DFT results

When trigonal copper indium aluminum oxide Cu<sub>2</sub>InAlO<sub>4</sub> [P-3m1, #164] is calculated with r²SCAN+rVV10 (remark: doubtful), the directionally averaged hole effective mass (harmonic mean) is 3.372 m_0.
We ran PBEsol on monoclinic lanthanum lutetium oxide La<sub>3</sub>LuO<sub>6</sub> [Cm, #8] (remark: doubtful) and found that its directionally averaged hole effective mass (harmonic mean) is 2.688 m_0.
When orthorhombic calcium lead zirconium oxide CaPbZr<sub>2</sub>O<sub>6</sub> [Pmm2, #25] (2.5 GPa) is calculated with LDA (remark: doubtful), the directionally averaged hole effective mass (harmonic mean) is 2.183 m_0.
We ran PBEsol on rhombohedral ScSb<sub>5</sub>O<sub>12</sub> [R-3m, #166] and found that its directionally averaged hole effective mass (harmonic mean) is 1.311 m_0.
We ran PBE on monoclinic magnesium zinc selenide MgZn<sub>3</sub>Se<sub>4</sub> [Cm, #8] and found that its directionally averaged hole effective mass (harmonic mean) is 0.324 m_0, its shear modulus (VRH average) is 22.65 GPa, its E<sub>Hill</sub> is 59.45 GPa, its Poisson's ratio (Hill) is 0.312 and its speed of sound (longitudinal, polycrystalline) is 4.273 km s⁻¹.
When ZrTiCl8 [P2] (+0.5% biaxial strain in the (001) plane) is calculated with PBE+D3(BJ) (remark: doubtful), the directionally averaged hole effective mass (harmonic mean) is 2.013 m_0.
We ran r²SCAN on hexagonal magnesium zinc oxide MgZn<sub>2</sub>O<sub>3</sub> [P6<sub>3</sub>mc, #186] (12 GPa) and found that its directionally averaged hole effective mass (harmonic mean) is 1.089 m_0.
We ran PBE on tetragonal lanthanum yttrium aluminum oxide LaYAl<sub>2</sub>O<sub>6</sub> [P4/mmm, #123] (under +2.25% shear between [110] and [001]) (remark: doubtful) and found that its directionally averaged hole effective mass (harmonic mean) is 0.857 m_0.
When In2Ga2SeTe3 [Fmm2] (-1.5% biaxial strain in the (100) plane) is calculated with r²SCAN+rVV10 (remark: doubtful: the gap is so narrow that the bands may be inverted), the directionally averaged hole effective mass (harmonic mean) is 0.298 m_0.
When rhombohedral scandium indium aluminum nitride Sc<sub>2</sub>InAlN<sub>4</sub> [R-3m, #166] ((0001) plane strained biaxially by +2.4%, remaining dimensions unchanged) is calculated with PBEsol, the directionally averaged hole effective mass (harmonic mean) is 0.643 m_0 and the half-trace of the in-plane stress tensor (compression negative) is 11.63 GPa.
We ran LDA on orthorhombic Cs<sub>2</sub>Pb<sub>2</sub>ClBr<sub>5</sub> [Fmm2, #42] (ε<sub>biax</sub> = -1.6% in the (010) plane) and found that its directionally averaged hole effective mass (harmonic mean) is 0.217 m_0, its ΔE vs. the undeformed cell is 2.928 meV per atom and its half-trace of the in-plane stress tensor (compression negative) is -0.847 GPa.
We ran AM05 on a two-dimensional (2D) nanosheet of Bi<sub>2</sub>Sb<sub>2</sub>S<sub>3</sub>Te<sub>2</sub>Se and found that its directionally averaged hole effective mass (harmonic mean) is 0.317 m_0.
When La2Y2Lu2O9 [P3m1] is calculated with PBE (remark: doubtful), the directionally averaged hole effective mass (harmonic mean) is 6.162 m_0.
When monoclinic tin zinc oxide SnZnO<sub>2</sub> [P2<sub>1</sub>/m, #11] is calculated with PBE+D3(BJ), the directionally averaged hole effective mass (harmonic mean) is 1.387 m_0.
We ran r²SCAN+rVV10 on SrLuCuS3 [Cmcm] and found that its directionally averaged hole effective mass (harmonic mean) is 0.678 m_0.
When monoclinic GaAl<sub>3</sub>AsSb<sub>3</sub> [Cm, #8] (ε<sub>biax</sub> = +2% in the (100) plane) is calculated with GLLB-SC, the directionally averaged hole effective mass (harmonic mean) is 0.156 m_0.
We ran PBEsol on cubic HfGeSi<sub>4</sub>N<sub>8</sub> [F-43m, #216] and found that its directionally averaged hole effective mass (harmonic mean) is 1.287 m_0, its shear modulus (VRH average) is 142.8 GPa, its E<sub>Hill</sub> is 363.0 GPa, its C<sub>11</sub> is 386.1 GPa and its C<sub>12</sub> is 203.7 GPa.
We ran r²SCAN on Sr3CaSe4 [Cmmm] and found that its directionally averaged hole effective mass (harmonic mean) is 0.458 m_0.
When tetragonal strontium titanium tin oxide Sr<sub>2</sub>TiSnO<sub>6</sub> [P4/mmm, #123] (under +1.12% shear between [001] and [100]) is calculated with PBEsol (remark: doubtful), the directionally averaged hole effective mass (harmonic mean) is 1.107 m_0.
We ran LDA on orthorhombic Al<sub>2</sub>SbPO<sub>8</sub> [P222, #16] (remark: doubtful) and found that its directionally averaged hole effective mass (harmonic mean) is 7.779 m_0.
We ran LDA on MgPbSn2O6 [R3] and found that its directionally averaged hole effective mass (harmonic mean) is 1.714 m_0.
We ran GFN1-xTB (tight binding) on Mo4SSe7 [Cm] (+1.6% uniaxial strain along [010]) (remark: doubtful: it relaxed to a cell whose proportions differ from the given one's by over 8%) and found that its directionally averaged hole effective mass (harmonic mean) is 1.235 m_0, its ΔE vs. the undeformed cell is 1.847 meV per atom and its uniaxial stress (+ tensile, − compressive) is 1.813 GPa.
We ran PBE+D3(BJ) on rhombohedral tungsten molybdenum sulfide WMoS<sub>4</sub> [R3m, #160] (ε<sub>biax</sub> = +2% in the (0001) plane) and found that its directionally averaged hole effective mass (harmonic mean) is 0.576 m_0, its ΔE vs. the undeformed cell is 11.55 meV per atom and its half-trace of the in-plane stress tensor (compression negative) is 5.417 GPa.
As measured, unstrained CsPbBr3 (Pnma) has a hole mass of 0.24 m_e (single crystal, angle-resolved photoelectron spectroscopy). We ran r²SCAN on cubic CsPbBr<sub>3</sub> (+3% [110] uniaxial strain) and found that its directionally averaged hole effective mass (harmonic mean) is 0.180 m_0, its ΔE vs. the undeformed cell is 1.841 meV per atom and its uniaxial stress (+ tensile, − compressive) is 0.499 GPa.
When monoclinic hafnium zirconium selenide HfZrSe<sub>4</sub> [P2<sub>1</sub>/m, #11] (-2% [100] uniaxial strain) is calculated with GLLB-SC (remark: doubtful), the directionally averaged hole effective mass (harmonic mean) is 0.542 m_0.
We ran PBE+D3(BJ) on MgCdZn4O6 [Cm] and found that its directionally averaged hole effective mass (harmonic mean) is 0.475 m_0.
We ran vdW-DF-cx on a two-dimensional (2D) nanosheet of MoSSe (remark: doubtful) and found that its directionally averaged hole effective mass (harmonic mean) is 4.342 m_0.
When monoclinic indium gallium yttrium nitride In<sub>2</sub>GaYN<sub>4</sub> [Pm, #6] is calculated with LDA, the directionally averaged hole effective mass (harmonic mean) is 1.942 m_0.
When monoclinic gallium aluminum arsenide GaAl<sub>3</sub>As<sub>4</sub> [Cm, #8] (under +3% shear between [001] and [010]) is calculated with PBE, the directionally averaged hole effective mass (harmonic mean) is 0.233 m_0.
When trigonal hafnium platinum sulfide HfPtS<sub>4</sub> [P3m1, #156] (in the unit cell of HfSnS<sub>4</sub>) is calculated with LDA (VWN) (remark: doubtful), the directionally averaged hole effective mass (harmonic mean) is 1.569 m_0.
Experiment gives unstrained CdTe (zincblende, F-43m) a hole mass of 0.66 m_e (77 K). When cubic CdTe (-1.2% [110] uniaxial strain) is calculated with GLLB-SC, the directionally averaged hole effective mass (harmonic mean) is 0.212 m_0.
We ran PBE on monoclinic PbZn<sub>3</sub>Se<sub>2</sub>Te<sub>2</sub> [Pm, #6] (remark: doubtful) and found that its directionally averaged hole effective mass (harmonic mean) is 0.512 m_0.